Al5PAs2Sb2 [Cm], Te substituting for Sb (site 1 of 2), 1 in 6 by DFT-r2SCAN → theoretical max. energy gap near EF 1.411 eV, theoretical energy gap between occupied and unoccupied states 0.000 eV
Rb2Sn2O3 [R-3m], Ca substituting for Rb (site 1 of 2), 1 in 8 by DFT-HSE06 → theoretical max. energy gap near EF 1.565 eV, theoretical energy gap between occupied and unoccupied states 0.000 eV, largest local spin magnetic moment μ_spin 0.150 Bohr magnetons
wurtzite BN, Zn substituting for B, 1-in-18 replacement by PBEsol0 → theoretical max. energy gap near EF 5.758 eV, theoretical energy gap between occupied and unoccupied states 0.000 eV [experiment: undoped BN (hexagonal, P63/mmc): band gap = 5.9 eV (direct)]
ordered Sc₀.₅Ga₀.₅N [Pmmn] by DFT-PBE → theoretical max. energy gap near EF 1.492 eV, theoretical energy gap between occupied and unoccupied states 1.492 eV
Pb2SSe [R-3m], neutral S vacancy, 28-atom cell by HSE06@PBE → theoretical max. energy gap near EF 0.602 eV, theoretical energy gap between occupied and unoccupied states 0.602 eV [experiment: undoped PbS0.5Se0.5 (alloy, Fm-3m): band gap = 0.33 eV (300 K)]
Li₂PdO₂ [Immm], nitrogen substitutional on oxygen (N_O), doped with 6.25% nitrogen by r2SCAN0 (remark: doubtful) → theoretical max. energy gap near EF 3.273 eV
zinc-blende gallium phosphide by DFT-PBE → theoretical max. energy gap near EF 1.701 eV, theoretical energy gap between occupied and unoccupied states 1.701 eV [experiment: band gap = 2.26 eV (cubic, 300 K)]
ZnGeN₂ (zinc germanium nitride) [R3̄m], neutral zinc-site vacancy (V_Zn), simulation box of 28 atoms by r2SCAN+rVV10 (remark: doubtful: the moment doesn't fit the electron count, so bands are partly filled on this k-mesh) → theoretical max. energy gap near EF 1.723 eV, theoretical energy gap between occupied and unoccupied states 0.000 eV [experiment: undoped ZnGeN2 (beta-NaFeO2-type orthorhombic, Pna21): band gap = 3.4 eV (powder, UV-vis diffuse reflectance)]
YScInN₃ [P3m1] by DFT-PBEsol → theoretical max. energy gap near EF 0.909 eV, theoretical energy gap between occupied and unoccupied states 0.909 eV
B₆O (boron suboxide) [R3̄m], nitrogen substitutional on oxygen (N_O), doped with 25% nitrogen by DFT-HSE06 → theoretical max. energy gap near EF 1.462 eV, theoretical energy gap between occupied and unoccupied states 0.730 eV, net spin magnetization integrated over the cell 1 Bohr magnetons, largest local spin magnetic moment μ_spin 0.422 Bohr magnetons
MgH₂O₂, cadmium substitutional on magnesium (Cd_Mg) in a sheet, 1 of 7 replaced by HSE06@PBE → theoretical max. energy gap near EF 4.560 eV, theoretical energy gap between occupied and unoccupied states 4.560 eV
Sc2InGaO6 [R3], neutral Sc vacancy (site 1 of 2), 40-atom cell by DFT-HSE06 → theoretical max. energy gap near EF 2.804 eV, theoretical energy gap between occupied and unoccupied states 1.561 eV, net spin magnetization integrated over the cell 3 Bohr magnetons, largest local spin magnetic moment μ_spin 0.582 Bohr magnetons
hexagonal cadmium sulfide, neutral sulfur-site vacancy (V_S), simulation box of 36 atoms by r2SCANh → theoretical max. energy gap near EF 2.862 eV, theoretical energy gap between occupied and unoccupied states 2.862 eV [experiment: undoped CdS (P63mc): band gap = 2.45 eV (298 K)]
ordered Si₀.₅Ge₀.₅C [P4̄m2], neutral carbon-site vacancy (V_C) (next to 4 Ge), simulation box of 32 atoms by DFT-HSE06 → theoretical max. energy gap near EF 1.473 eV, theoretical energy gap between occupied and unoccupied states 0.000 eV
InAlAsP [P3m1], silicon substitutional on arsenic (Si_As), 1 of 9 replaced by DFT-HSE06 → theoretical max. energy gap near EF 1.600 eV, theoretical energy gap between occupied and unoccupied states 0.000 eV, net spin magnetization integrated over the cell 1 Bohr magnetons, largest local spin magnetic moment μ_spin 0.069 Bohr magnetons
GeSi2N4 [Cc], neutral Ge vacancy, 28-atom cell by DFT-HSE06 → theoretical max. energy gap near EF 2.617 eV, theoretical energy gap between occupied and unoccupied states 1.295 eV, net spin magnetization integrated over the cell 4 Bohr magnetons, largest local spin magnetic moment μ_spin 0.555 Bohr magnetons
LuGa₂AlO₆ [R3], zinc substitutional on aluminum (Zn_Al), 1 of 4 replaced by HSEsol → theoretical max. energy gap near EF 4.351 eV, theoretical energy gap between occupied and unoccupied states 0.000 eV, net spin magnetization integrated over the cell 1 Bohr magnetons, largest local spin magnetic moment μ_spin 0.127 Bohr magnetons
cubic CsO₄Cl by HSE06@PBE → theoretical max. energy gap near EF 7.180 eV, theoretical energy gap between occupied and unoccupied states 7.180 eV
InGaAl2O6 [Cm], neutral O vacancy (next to 2 Al and 1 Ga), 30-atom cell by DFT-PBE → theoretical max. energy gap near EF 2.022 eV, theoretical energy gap between occupied and unoccupied states 2.022 eV
ordered Si₂.₅Ge₀.₅N₄ [Pm] by GFN1-xTB (tight binding) → theoretical max. energy gap near EF 3.912 eV, theoretical energy gap between occupied and unoccupied states 3.912 eV
PbTi₃O₈ [Cmmm], neutral titanium-site vacancy (V_Ti) (site 1 of 2), simulation box of 24 atoms by WC → theoretical max. energy gap near EF 0.665 eV, theoretical energy gap between occupied and unoccupied states 0.000 eV
TiSiN2O [Cc], Cl substituting for O, 25% Cl by HSE03 → theoretical max. energy gap near EF 2.231 eV, theoretical energy gap between occupied and unoccupied states 1.145 eV, net spin magnetization integrated over the cell 1 Bohr magnetons, largest local spin magnetic moment μ_spin 0.626 Bohr magnetons
PbSi₅C₆ [Cm], germanium substitutional on silicon (Ge_Si) (site 3 of 5), 1 of 10 replaced by HSE06@PBE → theoretical max. energy gap near EF 1.561 eV, theoretical energy gap between occupied and unoccupied states 1.561 eV
ordered GaSe₀.₅S₀.₅ [P6̄m2], tin substitutional on gallium (Sn_Ga) (next to 1 Ga and 3 Se), 1 of 16 replaced by HSE03 → theoretical max. energy gap near EF 1.263 eV, theoretical energy gap between occupied and unoccupied states 0.000 eV
Na6SnWO8 [P2], neutral O vacancy (site 4 of 4), 32-atom cell by DFT-PBE → theoretical max. energy gap near EF 1.786 eV, theoretical energy gap between occupied and unoccupied states 1.786 eV
SrCaTi₂O₆ [I4̄2m], barium substitutional on strontium (Ba_Sr), 1 of 4 replaced by DFT-PBE → theoretical max. energy gap near EF 2.146 eV, theoretical energy gap between occupied and unoccupied states 2.146 eV
LaGaO3 [Imma], neutral Ga-on-La antisite, 30-atom cell by DFT-HSE06 → theoretical max. energy gap near EF 4.220 eV, theoretical energy gap between occupied and unoccupied states 4.220 eV [experiment: undoped LaGaO3 (Pnma): band gap = 4.4 eV]
Bi₂Sb₄Te₉ [P1], neutral tellurium-site vacancy (V_Te) (site 6 of 9), simulation box of 30 atoms by r2SCAN+D3(BJ) → theoretical max. energy gap near EF 0.339 eV, theoretical energy gap between occupied and unoccupied states 0.339 eV
InGaPAs [Pmm2], Si substituting for P, 1 in 8 by DFT-PBEsol → theoretical max. energy gap near EF 0.277 eV, theoretical energy gap between occupied and unoccupied states 0.000 eV
ordered Sb₂Se₁.₅Te₁.₅ [P1̄] by DFT-r2SCAN → theoretical max. energy gap near EF 0.357 eV, theoretical energy gap between occupied and unoccupied states 0.357 eV [experiment: Sb2Se1.5Te1.5 (alloy): optical gap = 0.09 eV (optical properties)]
ordered Mg₀.₂₅Zn₀.₇₅O [Pm3̄m], neutral zinc on the magnesium site (Zn_Mg), simulation box of 32 atoms by PBE0@PBE → theoretical max. energy gap near EF 3.732 eV, theoretical energy gap between occupied and unoccupied states 3.732 eV [experiment: Mg0.25Zn0.75O (alloy, P63mc): band gap = 3.83 eV (film, optical absorption)]
ordered Sc₀.₇₅In₀.₂₅N [Pmmm] by DFT (LDA) → theoretical max. energy gap near EF 0.538 eV, theoretical energy gap between occupied and unoccupied states 0.538 eV